Computed values

[DFT (PBEsol)] MgCd2Zn3O6 (space group Cm), +3.6% biaxial strain in the (100) plane: atomic volume = 14 Å³ per atom
[DFT (PBEsol)] TaW6 (space group C2/m), -3.6% biaxial strain in the (001) plane, other dimensions held: strain energy = 103.0 meV/atom, ⟨σ∥⟩ (tension positive) = -31.09 GPa
[DFT (PBE)] orthorhombic NbRu2IrO8 (space group Imm2, no. 44): theoretical energy band gap = 0.0 eV
[DFT-LDA] δ-NbN (remark: doubtful: it includes the strain energy of another functional's geometry): E_form = -1.6 eV per atom; vs expt.: NbN (phase not stated): formation enthalpy = -59 kcal/mol (298 K)
[DFT (PBEsol)] cubic RuPtMn2 (space group F-43m, no. 216), on the lattice of FePtMn2 (remark: doubtful): electronic density of states near the Fermi level (within about 0.2 eV) = 1.429 states/eV per atom, average Fermi velocity = 2.614 10⁵ m/s, spin polarisation of the electronic states near the Fermi level = 6.50 %, largest single-site spin moment (m_max) = 2.403 Bohr magnetons
[DFT-LDA] monoclinic Ag2In2SSe3 (space group C2, no. 5): atomic volume = 26 Å³ per atom
[PET-MAD-S 1.6 (machine-learned potential)] cubic Mg2TlZn (space group F-43m, no. 216): atomic volume = 21 Å³ per atom
[DFT (r2SCAN)] tetragonal SrAu2O4 (space group I4_1/a, no. 88) (remark: doubtful): directionally averaged hole effective mass (harmonic mean) = 3.322 m0
[PBE+U] CdVCrO4 (space group Cmcm): largest single-site spin moment (m_max) = 3.720 Bohr magnetons
[PET-MAD-S 1.6 (machine-learned potential)] Chevrel-phase NaMo6Se8, -2.4% biaxial strain in the (0001) plane: atomic volume = 21 Å³ per atom; vs expt.: unstrained NaMo6Se8 (R-3): volume = 20.66 Å³/atom (300 K, diffraction)
[DFT (PBE)] trigonal Al3P2As (space group P3m1, no. 156): c33 = 154.3 GPa, c44 = 39.33 GPa, Poisson's ratio from the Hill-averaged bulk and shear moduli = 0.258, empirically estimated Vickers hardness = 6.730 GPa, longitudinal wave speed cL in a polycrystal = 7.018 km s⁻¹, transverse elastic wave velocity in the polycrystal = 4.007 km s⁻¹
[DFT-LDA] orthorhombic Zr2CN (space group Fmmm, no. 69) (remark: doubtful: it includes the strain energy of another functional's geometry): E_form = -1.6 eV per atom
[DFT (PBEsol)] rhombohedral Mn2FeTe3 (space group R-3c, no. 167), +3% biaxial strain in the (0001) plane, other dimensions held: ⟨dNN⟩ = 2.646 Å, minimum distance from Te to its nearest neighbors = 2.732 Å, longest Te bond length in the first coordination shell = 2.812 Å
[Stillinger-Weber (force field)] 15R-ZnS: ΔE relative to P3m1 = 0.00 meV/atom
[DFT (PBE)] orthorhombic Sr2ZrTiO6 (space group Amm2, no. 38), started as Amm2: length of lattice vector a = 8.008 Å, cell length b = 5.796 Å, c = 5.881 Å, calculated density = 4.993 g/cm³, ⟨dNN⟩ = 2.071 Å, shortest interatomic distance involving Ti = 1.845 Å
[DFT (PBEsol)] monoclinic LuScSi2O7 (space group C2, no. 5), +1.5% biaxial strain in the (001) plane (remark: doubtful): directionally averaged hole effective mass (harmonic mean) = 2.442 m0
[rigid-ion Morse (force field)] orthorhombic Zr2GeSiO8 (space group Cmm2, no. 35): atomic volume = 11 Å³ per atom
[DFT (PBE)] ideal beta-cristobalite SiO2, at 1.5 GPa: atomic volume = 17 Å³ per atom; vs expt.: SiO2 (Fd-3m) at ambient pressure: volume = 15.04 Å³/atom (diffraction)
[DFT (r2SCAN)] tetragonal Ni2InBi (space group P4mm, no. 99), at 4 GPa: electronic density of states near the Fermi level (within about 0.2 eV) = 0.400 states/eV per atom, average Fermi velocity = 5.553 10⁵ m/s
[HSE06@PBE] tetragonal Ba2ZrHfO6 (space group P4/mmm, no. 123), started as P4/mmm: theoretical lowest direct band-gap energy E_dir = 5.335 eV
[DFT (PBEsol)] trigonal Pb2MgSe2Te (space group P-3m1, no. 164), +2.4% uniaxial strain along [0001]: strain energy = 2.587 meV/atom, uniaxial normal stress (compression negative) = 1.306 GPa
[PET-OMAD-S (machine-learned potential)] orthorhombic Al2PAs (space group Ima2, no. 46): isotropic shear modulus μ (Hill approximation) = 38.68 GPa, VRH Young's modulus = 99.20 GPa, highest Γ-point phonon frequency of the simulation cell = 409.8 1/cm, energy relative to the R3m ordering = -0.911 meV/atom
[DFT (PBE)] tetragonal HfGeSi2O8 (space group I-4m2, no. 119) (remark: doubtful: it includes the strain energy of another functional's geometry): E_form = -2.4 eV per atom
[DFT (PBEsol)] ScGe2SbSe5, two-dimensional crystal, -1.5% biaxial strain in its plane: strain energy = 3.888 meV/atom, mean in-plane stress (σxx + σyy)/2 (negative in compression) = -2.744 N/m